According to LAK, L12-ordered AuNi$_{3}$ (remark: doubtful: it includes the strain energy of another functional's geometry) has a formation enthalpy of 0.14 eV/atom.

According to r²SCAN, MgIn3 in Pm-3m (remark: without LO-TO splitting) has a highest optical phonon frequency at Γ of 162 cm-1.

According to AM05, TiSi$_{3}$O$_{8}$ in No. 156 has a cell volume per atom of 19.0 Å³/atom.

At the GGA-PBEsol level, Cr$_{3}$Ga in No. 223 shows a minimum optical phonon frequency ω$_{min}$ at the Γ point (imaginary modes negative) of 146.3 cm-1.

According to HSE06@PBE, cadmium chloride in No. 166 (under biaxial strain of +2% in the (0001) plane, other dimensions fixed) has a computed bandgap energy of 4.61 eV. In the lab, unstrained CdCl2 (R-3m) shows a band gap of 6.4 eV (single crystal, near-normal-incidence reflectance).

At the GGA-PBEsol level, CuAu-ordered silver indium selenide in No. 115 (under biaxial strain of +3% in the (110) plane, other dimensions fixed) shows a minimum optical phonon frequency ω$_{min}$ at the Γ point (imaginary modes negative) of 39.55 cm-1.

According to SevenNet-l3i5 (machine-learned potential), Li$_{2}$SbNbO$_{6}$ in No. 83 has a cell volume per atom of 11.6 Å³/atom.

At the r²SCAN level, PbSi$_{5}$Ge$_{6}$ in No. 156 shows a formation enthalpy of 0.12 eV/atom.

At the LDA level, Cs$_{2}$TaNbO$_{6}$ in No. 123 shows a cell volume per atom of 13.4 Å³/atom.

According to PET-OMat-S+D3(BJ) (machine-learned potential), Sc4InGaN6 in C2/m (-4.5% biaxial strain in the (001) plane) has a total energy per atom referenced to zero strain of 62.50 meV per atom and a mean in-plane stress σ$_{∥}$ (positive = tensile) of -22.31 GPa.

According to PET-OMAD-S (machine-learned potential), InBAs$_{2}$ in No. 115 (+1.5% biaxial strain parallel to (001)) has a cell volume per atom of 20.4 Å³/atom.

According to HSE06@PBE, ZnCdGa$_{4}$O$_{8}$ in No. 216 has a computed minimum direct band gap of 3.604 eV.